First-principles data

| Crystal | Space group | Case | Method | Remark | Result | observed |
|---|---|---|---|---|---|---|
| tetragonal Bi₂Cu₂O₂SSe | P4mm | - | PBEsol+D3(BJ) | - | bulk modulus K 105 GPa | - |
| hexagonal AuBaSi | P6₃/mmc | - | PET-OMat-S (machine-learned potential) | without LO-TO splitting | highest optical phonon frequency at Γ 247 1/cm | - |
| tetragonal ordered Cs₀.₅Rb₀.₅HI₂ | I422 | - | WC | without LO-TO splitting | highest optical phonon frequency at Γ 1012 1/cm | - |
| hexagonal Al₂Ti₃Zr₃Si | P-62m | using the Zr₃Ti₃Sn₂Si cell parameters | HSE06 | - | density of states within about 0.2 eV of the Fermi energy 0.640 states/eV per atom | - |
| tetragonal Rh₂W₅Ta | P-4m2 | - | r²SCAN | - | density of states within about 0.2 eV of the Fermi energy 1.016 states/eV per atom | - |
| tetragonal ordered Mg₀.₂₅Hg₀.₅Zn₀.₂₅Se | P-42m | - | PBEsol | - | mean atomic volume 26.4 Å³ per atom | - |
| AlSn3C3N | Pm | - | PBEsol | - | longitudinal sound velocity vl (polycrystalline) 6.563 km/s; S-wave velocity of the polycrystalline material 3.818 km/s; Debye temperature from elastic constants 515.3 K | - |
| YAuSe2 | R-3m | - | PET-OMat-S (machine-learned potential) | - | formation energy per atom -1.16 eV/atom | - |
| trigonal HfSi₂C₃ | P3m1 | - | PBEsol | doubtful: the cell is unstable against strain in DFT | c11 337.3 GPa; c12 112.0 GPa; c13 89.02 GPa; c33 426.2 GPa; c44 -62.61 GPa | - |
| zinc-blende GaN | F-43m | - | PET-OMAD-S (machine-learned potential) | - | mean atomic volume 11.4 Å³ per atom | GaN (P63mc): volume = 11.52 Å³/atom (diffraction) |
| rhombohedral ordered Zr₀.₂₅Ti₀.₇₅S₂ | R-3m | - | SevenNet-0 (machine-learned potential) | - | modulus of rigidity (Hill average) 22.76 GPa; aggregate Young's modulus Y (VRH) 57.73 GPa; highest Γ-point phonon frequency of the simulation cell 333.6 1/cm; ν (Hill average) 0.268; longitudinal sound velocity vl (polycrystalline) 4.683 km/s; S-wave velocity of the polycrystalline material 2.636 km/s | - |
| tetragonal PtIrMo₆ | P4/mmm | - | HSE06 | - | calculated band gap Eg 0.00 eV | - |
| tetragonal In₃Zr | I4/mmm | +2.4% biaxial strain parallel to (001) | PET-MAD-S 1.6 (machine-learned potential) | - | elastic strain energy 13.34 meV/atom; average of the two in-plane principal stresses (tension taken as positive) 3.922 GPa | - |
| tetragonal ordered Sn₀.₂Si₀.₈C | I-4m2 | - | LDA | doubtful: it includes the strain energy of another functional's geometry | formation energy per atom -0.01 eV/atom | - |
| orthorhombic ordered Hf₁.₅Zr₀.₅CN | Pmm2 | - | optB88-vdW | - | density of states within about 0.2 eV of the Fermi energy 0.193 states/eV per atom | - |
| chalcopyrite InAuTe₂ | - | - | r2SCAN+SOC | - | mean atomic volume 33.2 Å³ per atom | - |